Simulation summary

Crystal  Symmetry  System  Theory  Remark  Result  observed
trigonal Ag2PdY3  P-3m1  -  r2SCAN+SOC  -  calculated band gap 0.00 eV  -
trigonal PbCs2F6  P-3m1  -  DFT-LDA  -  mean electron mass 0.83 m_e  -
rhombohedral ordered BeMgSe1.5Te0.5  R3m  uniaxial [1-100] strain of +2%  r2SCAN meta-GGA  without LO-TO splitting  top optical phonon 549 cm-1  -
rhombohedral SnNaCl3  R3c  -  mBEEF  -  mean electron mass 1.14 m_e  -
cubic double perovskite TaScBa2O6  -  -  DD-RSH-CAM  -  calculated band gap 5.89 eV  band gap 4.66 eV (powder, diffuse reflectance)
tetragonal Rh3CoSi8  P422  -  HSE06 hybrid DFT  -  calculated band gap 0.00 eV  -
orthorhombic PtNa2P2  Cmcm  -  HSE06 hybrid DFT  -  calculated band gap 0.00 eV  -
monoclinic PbCdSr2S4  P2/m  -  PET-OMAD-S (machine-learned potential)  without LO-TO splitting  top optical phonon 262 cm-1  -
rhombohedral ZrLa2MgO6  R-3  -  SOGGA  -  energy of formation -3.34 eV/atom  -
hexagonal TaHfB4  P6/mmm  -  r2SCAN meta-GGA  -  bulk modulus 289 GPa  -
tetragonal BaLi2P2  I4/mmm  -  PET-MAD-S 1.6 (machine-learned potential)  without LO-TO splitting  top optical phonon 404 cm-1  -
CuCd2GaTe4  I-4  -  HSE06 hybrid DFT  without LO-TO splitting  top optical phonon 207 cm-1  -
monoclinic GaAuSeS  C2  -  DFT (PBEsol)  -  energy of formation -0.35 eV/atom  -
tetragonal GaZnIr2  P4/mmm  -  optB86b-vdW  doubtful  mean Fermi velocity 9.864 10⁵ m/s  -
AlB2-type VB2  P6/mmm  -1.5% uniaxial strain along [0001]  N12  -  volume 7.6 Å³/atom  unstrained VB2 (P6/mmm): volume 7.82 Å³/atom (diffraction)
Cu2SiS3  Cmc21  -3% biaxial strain in the (001) plane, other dimensions held  r2SCAN meta-GGA  -  calculated smallest direct gap 1.686 eV  unstrained Cu2SiS3 (Cc): band gap 2.56 eV (powder)